Simulation summary

Compound	Symmetry	Case	experiment	Theory	Remark	Result
SrSn₂As₂	R3̄m, No. 166	ε_biax = +0.8% in the (0001) plane	unstrained SrSn2As2 (R-3m): volume 27.27 Å³/atom (diffraction)	MACE-MPA-0 (machine-learned potential)	-	average volume per atom 29 A^3/atom
wurtzite GaN	P63mc	-	a = 3.189, c = 5.185 Å (wurtzite, 298 K), density 6.1 g/cm³ (hexagonal, 293 K)	r2SCAN	-	unit cell dimension a 3.183 Å; length of lattice vector c 5.184 Å; density ρ 6.114 g/cm³; nearest-neighbor distance averaged over all atoms 1.946 Å
Ge₂Si₃O₁₀	C2, No. 5	ε_biax = +1% in the (001) plane	-	MACE-MPA-0 (machine-learned potential)	-	E(ε) − E(0) 1.106 meV/atom; half-trace of the in-plane stress tensor (compression negative) 0.807 GPa
Na₂Cr₂Al₂O₇	Cc, No. 9	-	-	r2SCAN	-	net spin moment 0.5 μ_B/atom
LiScAs₂O₇	C2, No. 5	-	-	PBEsol	-	average electron effective mass 0.57 m_e
B₃Al₃As₃Bi₂Sb	Cm, No. 8	-	-	PBE	-	direction-averaged hole mass mh (harmonic mean) 0.105 m_e
Ga₂AlB₂N₅	Imm2, No. 44	-	-	LDA	doubtful: it includes the strain energy of another functional's geometry	ΔHf -1.0 eV/atom
LaYSc2O6	P4/mmm	-	-	SevenNet-0 (machine-learned potential)	without LO-TO splitting	highest Γ-point phonon frequency 767 cm-1
Sr2ZrHfO6	Pmm2	-	-	SevenNet-0+D3(BJ) (machine-learned potential)	-	ΔHf -3.4 eV/atom
TiC₂O₆	C222, No. 21	-	-	optB88-vdW	-	computed electronic band gap 2.6 eV
SnGe₂STe₂	Cm, No. 8	+1% [010] uniaxial strain	-	HSE06@PBE	-	computed lowest direct bandgap 0.933 eV
Ta₂Nb₃N₅	C2/m, No. 12	-	-	PET-OMat-S (machine-learned potential)	-	Hill shear modulus 89.00 GPa; VRH-averaged elastic modulus E 242.1 GPa; Poisson's ratio (Hill) 0.360; longitudinal sound speed in the polycrystalline material 6.160 km/s; polycrystalline shear wave velocity 2.879 km/s; elastic-constant Debye temperature TD 434.1 K
MgCdSeTe	Pmm2, No. 25	-	-	LDA	without LO-TO splitting	highest Γ-point phonon frequency 278 cm-1
TiTa	Cmmm, No. 65	-	-	PET-OMAD-S (machine-learned potential)	-	incompressibility 134 GPa
Mo₂CoNiSi₂	R3̄m, No. 166	(0001) biaxial strain, ε∥ = +2%, ε⊥ = 0	-	optB88-vdW	-	electronic DOS in a window of about ±0.2 eV centered on the Fermi energy 0.629 states/eV per atom
SrV₂As₂	P3̄m1, No. 164	keeping the SrMn₂As₂ lattice	-	PBE	-	net spin moment 0.0 μ_B/atom
TaW2MoN4	Amm2	-	-	PBEsol	-	average volume per atom 10 A^3/atom
Au2CuSn	C2/m	at 0.5 GPa	-	rSCAN	-	electronic DOS in a window of about ±0.2 eV centered on the Fermi energy 0.258 states/eV per atom; average Fermi velocity 9.659 10⁵ m/s
RbLiTa2O6	Fm-3m	at 2.5 GPa	-	SevenNet-0+D3(BJ) (machine-learned potential)	-	average volume per atom 13 A^3/atom
LaBiGa2O6	P-3m1	-	-	vdW-DF2	-	direction-averaged hole mass mh (harmonic mean) 2.391 m_e
Ba₃WS₆	Fm3̄m, No. 225	-	-	r2SCAN	-	computed electronic band gap 0.3 eV
BaCaZr₂O₆	Pmm2, No. 25	-	-	SevenNet-l3i5 (machine-learned potential)	-	ΔHf -3.2 eV/atom
PdCu₃InBi	P6̄m2, No. 187	P = 8 GPa	-	PBEsol	doubtful	electronic DOS in a window of about ±0.2 eV centered on the Fermi energy 0.314 states/eV per atom
Si₂N₂O	Cmc2₁, No. 36	ε_biax = -1.6% in the (001) plane	-	PBEsol	-	E(ε) − E(0) 6.271 meV/atom; half-trace of the in-plane stress tensor (compression negative) -4.832 GPa